Calculated properties

Q: What does DFT-LDA give for Mo2Ni in #140?
A: The density of states N(E) averaged over approximately EF ± 0.2 eV is 1.061 states/eV per atom.

Task: estimate the SOGGA result for Ba2Ag2Zn4GaPb in C2.
Answer: density of states N(E) averaged over approximately EF ± 0.2 eV 0.471 states/eV per atom

Q: What does r2SCAN meta-GGA give for PdAlSn in #99 (at 4 GPa)?
A: The density of states N(E) averaged over approximately EF ± 0.2 eV is 0.343 states/eV per atom.

Task: estimate the DFT (PBEsol) result for Y3Ir in #63 (remark: doubtful: the average over energy may be far from the value at the Fermi level itself, and can even change the other way).
Answer: density of states N(E) averaged over approximately EF ± 0.2 eV 1.196 states/eV per atom

Q: What does DFT-LDA give for Sc2TaCo in #44?
A: The density of states N(E) averaged over approximately EF ± 0.2 eV is 0.964 states/eV per atom and the average Fermi velocity is 2.475 10⁵ m/s.

Q: What does r2SCAN meta-GGA give for Na6CdSn2 in C2/m (-3% biaxial strain in the (100) plane)?
A: The density of states N(E) averaged over approximately EF ± 0.2 eV is 0.113 states/eV per atom, the E_strain is 7.543 meV per atom and the mean biaxial stress (tension positive) is -1.295 GPa.

Task: estimate the r2SCAN meta-GGA result for ScAg5 in C2/m (+2% biaxial strain in the (010) plane).
Answer: density of states N(E) averaged over approximately EF ± 0.2 eV 0.456 states/eV per atom and mean biaxial stress (tension positive) 0.829 GPa

Task: estimate the DFT-LDA result for Sc3CuPt in P2/m.
Answer: density of states N(E) averaged over approximately EF ± 0.2 eV 0.996 states/eV per atom

Task: estimate the DFT (PBEsol) result for Np in #229.
Answer: density of states N(E) averaged over approximately EF ± 0.2 eV 3.320 states/eV per atom, average Fermi velocity 2.951 10⁵ m/s, modulus of rigidity (Hill average) 21.51 GPa, E_Hill 62.34 GPa, energy relative to the Pnma phase 447.9 meV per atom and Poisson's ratio (Hill) 0.449
Measurements on Np (Pnma) find a shear modulus of 82 GPa (polycrystal, 298 K, From ultrasonic shear speed), a Young's modulus of 200 GPa (polycrystal, 298 K, From ultrasonic longitudinal and shear speeds) and a Poisson's ratio of 0.22 (polycrystal, 298 K, From ultrasonic longitudinal and shear speeds).

Q: What does DFT (PBEsol) give for TaTi2 in Fd-3m (on the lattice of TaV2)?
A: The density of states N(E) averaged over approximately EF ± 0.2 eV is 1.663 states/eV per atom and the maximum spin magnetic moment on a single atom is 0.000 Bohr magnetons.

Task: estimate the DFT (PBEsol) result for LaFeCo in #74 (fixed ScFeCo cell).
Answer: density of states N(E) averaged over approximately EF ± 0.2 eV 1.254 states/eV per atom, electron spin polarization in an energy window around EF -52.48 % and maximum spin magnetic moment on a single atom 1.371 Bohr magnetons

Task: estimate the DFT (PBEsol) result for HfTiPd2Ge4 in #99 (fixed HfTiNi2Ge4 cell).
Answer: density of states N(E) averaged over approximately EF ± 0.2 eV 0.492 states/eV per atom, modulus of rigidity (Hill average) 86.94 GPa, E_Hill 226.4 GPa, C11 277.1 GPa, C12 178.5 GPa and C13 133.7 GPa